{"compound": "YNiMn₂O₆", "space_group": "#71", "method": "r²SCAN+U", "enthalpy of formation [eV atom⁻¹]": -2.3}
{"compound": "Ni2SiO4", "space_group": "Pnma", "method": "r²SCAN+U", "cell volume per atom [Å3/atom]": 10, "experiment": "volume 10.10 Å³/atom (298 K, diffraction)"}
{"compound": "LiCoAl₂", "space_group": "#225", "method": "r2SCAN meta-GGA", "K_0 [GPa]": 119}
{"compound": "Mn₄AsCl₅", "space_group": "#12", "method": "r²SCAN+U+rVV10", "enthalpy of formation [eV atom⁻¹]": -1.2}
{"compound": "NbVNi₂Pt₂", "space_group": "#123", "system": "spin polarization neglected", "method": "r2SCAN meta-GGA", "cell volume per atom [Å3/atom]": 14}
{"compound": "Rb4Mn3Cl4F8", "space_group": "I4/mmm", "method": "r²SCAN+rVV10", "remark": "the magnetic order is undecided", "magnetic moment [μB/atom]": 0.2}
{"compound": "CaLaAu2Ge2", "space_group": "P-6m2", "method": "r2SCAN meta-GGA", "K_0 [GPa]": 71}
{"compound": "RhAl3", "space_group": "P63/mmc", "method": "r2SCAN meta-GGA", "enthalpy of formation [eV atom⁻¹]": -0.7}
{"compound": "CoIBr", "space_group": "#156", "system": "double counting: following, kelvin: 600", "method": "PBEsol+DMFT at 600 K, paramagnetic", "theoretical energy gap of the paramagnetic state from dynamical mean-field theory [eV]": 3.5, "maximum persistent local moment μ_loc (one Cartesian component, paramagnetic DMFT) [μB]": 2.9, "largest instantaneous local magnetic moment along one axis from DMFT [μB]": 2.94}
{"compound": "SbO(AsO4)", "space_group": "C2/c", "method": "r2SCAN meta-GGA", "cell volume per atom [Å3/atom]": 13, "experiment": "SbO(AsO4) (P212121): volume 14.04 Å³/atom (diffraction)"}
{"compound": "ZrI", "space_group": "#166", "method": "r²SCAN+D3", "cell volume per atom [Å3/atom]": 29}
{"compound": "NbSiSe", "space_group": "#129", "method": "r²SCAN+rVV10", "theoretical density [g/cm^3]": 6.00, "energy relative to competing phases [meV/atom]": 29, "atomisation energy per atom [eV atom⁻¹]": 5.53, "density of states at the Fermi level [per eV per atom]": 0.38}
{"compound": "H₃SiAsO₆", "space_group": "#1", "method": "r²SCAN+rVV10", "cell volume per atom [Å3/atom]": 8}
{"compound": "Rb5I3BrCl", "space_group": "Imm2", "method": "r²SCAN+rVV10", "cell volume per atom [Å3/atom]": 44}
{"compound": "Li₂GeTeO₆", "space_group": "#163", "method": "r2SCAN meta-GGA", "shear modulus [GPa]": 29, "Young's modulus E [GPa]": 78}
{"compound": "NaSrCrF₆", "space_group": "#14", "method": "r²SCAN+U", "theoretical density [g/cm^3]": 3.72, "energy relative to competing phases [meV/atom]": -1}